Compound	Symmetry	System	Functional	Remark	Result	experiment
magnesium zinc oxide (MgZnO$_{2}$)	P3m1, no. 156	-2.4% (0001) biaxial strain	DFT (PBEsol)	-	strain perpendicular to the (0001) plane 1.794 %	-
Co-Pt-Ni compound Co$_{6}$PtNi	P4/mmm, no. 123	-	EAM (force field)	-	bulk elastic modulus 181 GPa	-
zinc monoxide	F$\bar{4}$3m, no. 216	+3% strain along the [111] axis, no transverse cell relaxation	DFT (PBEsol)	-	min. optical phonon freq. at Γ (imag. as negative) 362.2 1/cm	-
marcasite-type RuAs2	Pnnm	+2% biaxial strain in the (001) plane	r2SCAN meta-GGA	doubtful	direction-averaged hole mass m$_{h}$ (harmonic mean) 1.012 m₀	-
GeSi$_{5}$N$_{8}$	I$\bar{4}$, no. 82	-	DFT-LDA	without LO-TO splitting	highest Γ-point phonon frequency 951 1/cm	-
PbSi$_{5}$C$_{6}$	P3m1, no. 156	-	optB88-vdW	doubtful: it includes the strain energy of another functional's geometry	E$_{f}$ 0.2 eV/atom	-
paraelectric lithium metaniobate	-	+0.5% (0001) biaxial strain	DFT (PBE)	-	average volume per atom 11 A^3/atom	unstrained LiNbO3 (R-3c): volume = 10.29 Å³/atom (diffraction)
lanthanum chromium vanadium oxide (La$_{2}$CrVO$_{6}$)	R$\bar{3}$, no. 148	-	DFT (PBEsol)	not the ground state	average volume per atom 12 A^3/atom	-
zirconium tantalum niobium nitride (ZrTa$_{2}$NbN$_{4}$)	P3m1, no. 156	-	DFT (PBE)	-	density of states within about 0.2 eV of the Fermi energy 0.428 states/eV per atom	-
LiInO2	P4/mmm	started as P4/mmm	r2SCAN meta-GGA	-	lattice constant a 3.754 Å; cell length c 2.893 Å; mass density 6.261 g/cm3; average nearest-neighbor distance 2.000 Å; smallest separation between any indium atom and another atom 2.370 Å	-
Pd	Cmcm	-	EAM (force field)	doubtful	total energy with respect to the I4/mmm structure 127.7 meV per atom	-
hafnium zirconate	Pc, no. 7	-1.6% uniaxial strain parallel to [001]	DFT (PBEsol)	-	lattice constant a 5.073 Å; unit-cell edge length b 5.061 Å; cell length c 5.156 Å; mass density 8.372 g/cm3; average nearest-neighbor distance 2.065 Å; shortest O nearest-neighbour distance 2.034 Å	-